Calculated properties

Task: estimate the PET-OMAD-S (machine-learned potential) result for KAlSTe (Pmm2).
Answer: volume per atom 31.5 Å^3/atom

Task: estimate the WC result for CSi7 (P3m1).
Answer: ΔEf 0.24 eV per atom

Q: What does rSCAN give for NaLaZr2O6 (Imm2) (+2% uniaxial strain along [010])?
A: The theoretical smallest valence-to-conduction band gap at the same k-point is 4.434 eV.

Task: estimate the rVV10 result for HfZrC2 (R-3m) (+2.4% biaxial strain in the (11-20) plane).
Answer: theoretical VBM–CBM gap 0.00 eV

Task: estimate the PBE result for YAl4BN6 (P3m1) (at 12 GPa).
Answer: volume per atom 10.4 Å^3/atom

Task: estimate the PBEsol result for TaNb2AsO10 (Pm).
Answer: volume per atom 13.2 Å^3/atom

Q: What does PBEsol give for Pd2Ni2GeSi3 (Pm)?
A: The d_min(Pd–first shell) is 2.327 Å and the longest Pd bond length in the first coordination shell is 2.852 Å.

Q: What does PBEsol give for hexagonal BaVSe3 (+2% biaxial strain in the (0001) plane)?
A: The density of states within about 0.2 eV of the Fermi energy is 0.844 states/eV per atom and the spin polarization near the Fermi level is 76.04 %.

Task: estimate the PBEsol result for rock-salt SnS.
Answer: longitudinal wave velocity of the polycrystalline aggregate 4.489 km s⁻¹, vt (polycrystal) 2.517 km s⁻¹ and Debye characteristic temperature from elastic data 291.0 K
Experiment gives SnS (Pnma) a longitudinal speed of sound of 3715 m/s (ultrasonic pulse echo) and a transverse speed of sound of 1701 m/s (ultrasonic pulse echo). Experiment gives SnS (orthorhombic, Pnma) a Debye temperature of 270 K (80 K).

Task: estimate the r2SCAN result for Mo3NbC3Si (Immm).
Answer: volume per atom 11.9 Å^3/atom

Q: What does LDA give for gamma′-Ni3Al (Pm-3m)?
A: The density of states within about 0.2 eV of the Fermi energy is 1.034 states/eV per atom, the average Fermi velocity is 2.275 10⁵ m/s, the spin polarization near the Fermi level is -21.16 % and the largest atomic spin magnetic moment is 0.182 μB.
In the lab, it shows an ordered moment of 0.075 μB (cubic Cu3Au type (L1_2), for Ni, magnetisation).

Q: What does PBEsol give for a sheet of PbO (+1% uniaxial strain along a shortest lattice vector)?
A: The lowest optical-branch frequency at the BZ center (negative for an imaginary mode) is 52.40 cm^-1.

Q: What does SevenNet-l3i5 (machine-learned potential) give for Pb2ZrTiO6 (Fm-3m)?
A: The volume per atom is 13.6 Å^3/atom.

Task: estimate the r2SCAN result for ZrCr3N4 (Cmmm) (at 6 GPa).
Answer: total magnetic moment per atom 1.06 μB per atom

Q: What does LDA give for InGaN2 (P3m1)?
A: The effective mass of electrons is 0.07 mₑ.

Q: What does MACE-MPA-0 (machine-learned potential) give for Ru2PtNiAl4 (Pm) (remark: doubtful: it relaxed to a cell whose proportions differ from the given one's by over 8%; without LO-TO splitting)?
A: The highest Γ-point phonon frequency is 347 cm^-1.

Task: estimate the PBEsol result for MoRu (P-6m2).
Answer: lowest optical-branch frequency at the BZ center (negative for an imaginary mode) 139.9 cm^-1

Q: What does B3LYP give for KCaCO3F (P-6m2)?
A: The theoretical VBM–CBM gap is 6.33 eV.

Q: What does SevenNet-0 (machine-learned potential) give for KLaZrNbO6 (F-43m) (at 10 GPa)?
A: The volume per atom is 13.3 Å^3/atom.

Q: What does PBEsol give for Y2HfSiO7 (Cm)?
A: The length of lattice vector a is 6.785 Å, the lattice parameter b is 9.179 Å, the c lattice constant is 5.183 Å, the calculated density is 5.201 g/cm³, the mean distance to the closest neighbouring atom is 1.858 Å and the angle between the a and c axes of the conventional cell is 100.9 degrees.

Task: estimate the PBE result for Co (Im-3m).
Answer: density of states within about 0.2 eV of the Fermi energy 1.490 states/eV per atom, average Fermi velocity 3.250 10⁵ m/s, spin polarization near the Fermi level -80.09 % and largest atomic spin magnetic moment 1.829 μB
When Co (Im-3m) is measured, the ordered moment is 1.7 μB (film, for Co).

Q: What does PBE give for lithiophilite (LiMnPO4) (-1.2% biaxial strain in the (001) plane)?
A: The longest P bond length in the first coordination shell is 1.571 Å and the (001) out-of-plane strain is 0.723 %.

Task: estimate the LDA result for a sheet of PbHgSe2 (-1.5% biaxial strain in its plane).
Answer: theoretical smallest valence-to-conduction band gap at the same k-point 0.438 eV

Q: What does PBEsol give for Ga3P2As (P3m1) (at 2 GPa)?
A: The length of lattice vector a is 3.865 Å, the c lattice constant is 9.468 Å, the calculated density is 4.690 g/cm³, the mean distance to the closest neighbouring atom is 2.349 Å, the d_min(Ga–first shell) is 2.333 Å and the longest Ga bond length in the first coordination shell is 2.425 Å.